When chalcopyrite-type zinc tin antimonide is calculated with DFT-PBEsol, the ΔHf is -0.02 eV per atom.
When Cu4PtRh (P4/mmm, tetragonal) is calculated with AM05 (remark: doubtful: it includes the strain energy of another functional's geometry), the ΔHf is 0.01 eV per atom.
When CaMg5Ag2 (Immm) is calculated with MACE-MPA-0 (machine-learned potential), the ΔHf is -0.16 eV per atom.
We ran r2SCAN+SOC on Au2Ag7 (P-62m) (remark: doubtful: it includes the strain energy of another functional's geometry) and found that its ΔHf is -0.02 eV per atom.
We ran r2SCAN+rVV10 on AgYSTe (P2_1, monoclinic) (remark: doubtful: it includes the strain energy of another functional's geometry) and found that its ΔHf is -1.33 eV per atom.
We ran DFT-PBEsol on NiYP2 (I-4m2, tetragonal) and found that its ΔHf is -1.14 eV per atom.
When GaIn3PSb3 (Cm, monoclinic) is calculated with GAM (remark: doubtful: it includes the strain energy of another functional's geometry), the ΔHf is -0.04 eV per atom.
When InAl3Sc2Te8 (C2/m, monoclinic) is calculated with DFT-PBEsol, the ΔHf is -0.58 eV per atom.
When TiIrGe (Pnma) is calculated with DFT-r2SCAN, the ΔHf is -0.78 eV per atom.
When Sn3C5 (P-43m, cubic) is calculated with revTPSS, the ΔHf is 1.05 eV per atom.
When Co4BC (Fdd2) is calculated with r2SCAN+rVV10 (remark: doubtful: the cell's symmetry or starting geometry may have kept it from a lower structure), the ΔHf is 0.18 eV per atom.
We ran r2SCAN+D3(BJ) on a sheet of Zr3Ti2S10 (C2/m) (1 layer) and found that its ΔHf is -1.66 eV per atom.
We ran DFT-HSE06 on Cd5S3Te2 (R3m) and found that its ΔHf is -0.66 eV per atom.
We ran DFT (LDA) on cristobalite-type germanium oxide (P4_12_12, tetragonal) and found that its ΔHf is -1.88 eV per atom. As measured, GeO2 (P3121) has a formation enthalpy of -550 kJ/mol (298 K, thermochemical tables).
We ran DFT-HSE06 on PdSnTe4 (P21/c) (remark: doubtful: it includes the strain energy of another functional's geometry) and found that its ΔHf is -0.19 eV per atom.
We ran DFT-PBEsol on NiInO3 (R3c, rhombohedral) and found that its ΔHf is -1.17 eV per atom.